Computed values

r²SCAN+rVV10 run on rhombohedral ZrS₂ (space group No. 166) finished: volume = 23.4 Å³/atom
DFT (PBEsol) run on K2NaAs (space group F-43m) finished: formation energy = -0.31 eV/atom
DFT (r2SCAN) run on AgBaOH (space group P4/nmm) finished: formation energy = -1.21 eV/atom
DFT (PBEsol) run on hexagonal Ba₃SrGa₄Si₄ (space group No. 187) finished: lattice constant c = 4.946 Å, density = 4.889 g/cm³, mean distance to the nearest neighbour = 2.768 Å
revTPSS run on RbKCaH4 (space group I4mm), +5.4% shear strain between [001] and [100] finished: energy relative to the unstrained cell = 2.179 meV/atom, shear stress = 0.650 GPa
AM05 run on orthorhombic Mg₂PdO₄ (space group No. 65) finished: volume = 11.0 Å³/atom
AM05 run on tetragonal CaAl₂Te₄ (space group No. 97) finished: hole mass (harmonic mean over directions) = 0.491 m_e
Stillinger-Weber (force field) run on zinc-blende HgSe finished: volume = 28.2 Å³/atom [observed: volume = 28.15 Å³/atom (diffraction)]
sX-LDA run on cubic ScPtP (space group No. 216) finished: computed band gap = 0.45 eV
hybrid DFT (HSE06) run on orthorhombic Rb₂AuCl (space group No. 63) finished: lowest optical phonon at the zone centre (negative if imaginary) = 24.72 cm⁻¹
hybrid DFT (HSE06) run on cubic V₄FeW₃ (space group No. 229), strained +1.8% in shear between [110] and [001] finished: density of states within about 0.2 eV of the Fermi level = 0.375 states/eV per atom, energy relative to the unstrained cell = 0.747 meV/atom, shear stress = 1.329 GPa
DFT (r2SCAN) run on orthorhombic In₂Ga₄AlN₇ (space group No. 44) finished: lowest optical phonon at the zone centre (negative if imaginary) = 77.39 cm⁻¹
HSEsol run on tetragonal NiPt (space group No. 123), cell parameters taken from RuPt finished: computed band gap = 0.00 eV [observed: unstrained Pt0.5Ni0.5 (alloy, disordered fcc, Fm-3m): band gap = 0 eV (a metal, no gap)]
DFT (PBEsol) run on hexagonal CdZnSSe (space group No. 186) (remark: without LO-TO splitting) finished: highest zone-center phonon = 326 cm-1
SevenNet-0 (machine-learned potential) run on tetragonal Ni₂AuAl (space group No. 123) finished: shear modulus (Hill average) = 46.07 GPa, Young's modulus (Hill average) = 125.9 GPa, elastic constant C11 = 194.4 GPa, elastic constant C12 = 125.9 GPa, elastic constant C13 = 144.0 GPa, elastic constant C33 = 207.3 GPa
TASK run on SnSi5 (space group I-4m2) finished: electron effective mass = 0.29 m_e
HSE03 run on rhombohedral LuScN₂ (space group No. 160) finished: computed smallest direct gap = 1.458 eV
PET-OMat-S (machine-learned potential) run on Co (space group Pm-3n) finished: volume = 11.0 Å³/atom [observed: Co (Fm-3m): volume = 11.13 Å³/atom (291 K, diffraction)]
DFT (PBEsol) run on scheelite-type SrWO₄, [110] axis strained uniaxially by -0.75% finished: lowest optical phonon at the zone centre (negative if imaginary) = 67.86 cm⁻¹, mean electronic relative permittivity = 3.632, long-wavelength refractive index (mean over directions) = 1.906 [observed: unstrained SrWO4 (I41/a): refractive index = 1.8618 (at 589 nm, in the basal plane)]
DFT (LDA) run on TlAlPAs (space group R3m) finished: bulk modulus = 68 GPa
SevenNet-l3i5 (machine-learned potential) run on Ag2Sb (space group C2/c) (remark: doubtful: it relaxed to a cell whose proportions differ from the given one's by over 8%) finished: lowest optical phonon at the zone centre (negative if imaginary) = 24.29 cm⁻¹
DFT (r2SCAN) run on tetragonal SrCuGe (space group No. 109) finished: lowest optical phonon at the zone centre (negative if imaginary) = 89.88 cm⁻¹
mBEEF run on WMo2Si6 (space group C222) (remark: doubtful: the gap is so narrow that the bands may be crossed or inverted) finished: computed band gap = 0.12 eV
HISS+SOC run on MgHg3S2Te2 (space group Pm) finished: computed smallest direct gap = 0.615 eV, hole mass (harmonic mean over directions) = 0.180 m_e